formula & symmetry & case & theory & remark & volume [Å³/atom] & experimental value \\
\hline
FePt2Ti & I4/mmm & - & DFT (r2SCAN) & - & 14.4 & - \\
UPt2In & Fm-3m & - & DFT-PBEsol & not the ground state & 19.1 & - \\
In4AlPAs4 & Cm & +1% biaxial strain in the (001) plane & SevenNet-l3i5+D3(BJ) (machine-learned potential) & - & 27.0 & - \\
1T-platinum diselenide & - & -1% axial strain in the [11-20] direction & rev-vdW-DF2 & - & 20.5 & unstrained PtSe2 (P-3m1): volume = 20.18 Å³/atom (diffraction) \\
Ti2TaMoRh2 & P4mm & - & DFT (r2SCAN) & - & 15.6 & - \\
ordered Hf0.5Zr0.25Ti0.25Si & Pm & - & PET-OMAD-S (machine-learned potential) & - & 16.4 & - \\
AlGaOSc6 & P42/mmc & - & SevenNet-0 (machine-learned potential) & - & 18.5 & - \\
ordered Rb1.5K0.5CdPb & Pm & - & WC & - & 40.1 & - \\
HfP6Sc8 & R-3 & at p = 1.5 GPa & OFR2 & - & 19.8 & - \\
MgO & Pm-3m & - & TPSS & - & 9.2 & MgO (Fm-3m): volume = 9.34 Å³/atom (diffraction) \\
Cs2HgRb2Sb2 & R-3m & -2% (0001) biaxial strain & PET-MAD-S 1.6 (machine-learned potential) & - & 50.9 & - \\
AuBi3CoCu & P-3m1 & -2.4% (11-20) biaxial strain & MACE-MPA-0 (machine-learned potential) & - & 22.0 & - \\
LaZr & Pm-3m & - & AM05 & - & 26.8 & - \\
N3Zr4 & Cmmm & - & DFT (r2SCAN) & - & 13.8 & - \\
hexagonal ditungsten trinitride & - & +2.4% axial strain in the [0001] direction & r²SCAN+D3(BJ) & - & 11.4 & - \\
H4SrTi & R-3m & at p = 8 GPa & PET-MAD-S 1.6 (machine-learned potential) & - & 9.6 & - \\
ordered MnGa0.2Al0.8 & P4/mmm & - & DFT-PBEsol & - & 12.4 & - \\
La2Ni4Tl3Zn & P-4m2 & - & DFT (r2SCAN) & - & 20.3 & - \\
Zr3SiAs & Cmcm & - & PET-OMat-S (machine-learned potential) & - & 21.1 & - \\
germanium disulfide (GeS2) & P42/nmc & - & DFT (LDA) & - & 20.8 & GeS2 (I-42d): volume = 22.88 Å³/atom (diffraction) \\
AlN3P2 & P-3m1 & - & r²SCAN+D3(BJ) & - & 12.0 & - \\
magnesium cyanamide (MgCN2) & R-3m & - & DFT-PBEsol & - & 10.8 & - \\
Fe3Co5Pd2 & P3m1 & - & EAM (force field) & - & 12.1 & - \\
lead polonide (PbPo) & F-43m & - & r²SCAN+SOC & - & 51.3 & PbPo (Fm-3m): volume = 35.77 Å³/atom (diffraction) \\